DFT results

| crystal | space group | system | theory | remark | result | measured |
|---|---|---|---|---|---|---|
| In₃NAsSb | P3m1, no. 156 | +0.5% [1-100] uniaxial strain | DFT (PBEsol) | doubtful | isotropically averaged Drude plasma energy 2.093 eV | - |
| Cs₂KMoBrF₅ | I4mm, no. 107 | biaxially strained by +3% in the (001) plane, cell otherwise fixed | CHGNet 0.3.0+D3(BJ) (machine-learned potential) | - | strain-induced change in total energy 6.476 meV atom⁻¹; average in-plane stress (tensile positive) 1.412 GPa | - |
| VNb₂ | P-3m1, no. 164 | - | DFT (PBEsol) | - | ρλ product along [001] 4.690 10⁻¹⁶ Ω m² | - |
| chalcopyrite AgAlSe₂ | - | - | DFT-LDA | - | cell volume per atom 23.4 Å3/atom | volume 23.83 Å³/atom (diffraction) |
| baddeleyite-type TaNO | - | - | DFT-LDA | - | cell volume per atom 10.3 Å3/atom | volume 10.76 Å³/atom (diffraction) |
| Cu₂CdSiS₂Te₂ | C2, no. 5 | -2% [001] uniaxial strain | BEEF-vdW | - | strain-induced change in total energy 1.240 meV atom⁻¹; uniaxial stress (tension positive) -0.803 GPa | - |
| CsSrGaCl₆ | P312, no. 149 | - | DFT (PBEsol) | doubtful | hole eff. mass (directional harmonic avg.) 8.962 m₀ | - |
| Ge₅Si₂C | P3m1, no. 156 | -1.5% [11-20] uniaxial strain | HISS | - | cell volume per atom 18.8 Å3/atom | - |
| ZrVNiSi₃ | Amm2, no. 38 | - | hybrid DFT (HSE06) | - | frequency of the lowest Γ-point optical mode (negative values denote imaginary frequencies) 116.4 cm^-1 | - |
| KCaP | P4/nmm, no. 129 | - | hybrid DFT (HSE06) | - | computed direct gap E_g,dir 2.626 eV | - |
| Sr4ZnO5 | I4 | - | DFT-LDA | - | CBM effective mass 0.35 m₀ | - |
| InCuS₂ | P3m1, no. 156 | - | hybrid DFT (HSE06) | - | cell volume per atom 19.5 Å3/atom | InCuS2 (I-42d): volume 21.22 Å³/atom (diffraction) |
| AuGa₂AlAs₄ | I-42m, no. 121 | - | r²SCAN+SOC | - | computed VBM–CBM gap 0.00 eV | - |
| Li2SnGeSe2S2 | Fmm2 | - | DFT (r2SCAN) | - | cell volume per atom 22.9 Å3/atom | - |
| Ba₂OsO₆ | P-3m1, no. 164 | - | EV93 | - | direction-averaged optical dielectric constant 5.586; zero-frequency electronic refractive index (directional average) 2.363 | - |
| CdMg₂Zn₂S₂Te₃ | Cm, no. 8 | - | DFT (PBEsol) | - | bulk modulus K 49 GPa | - |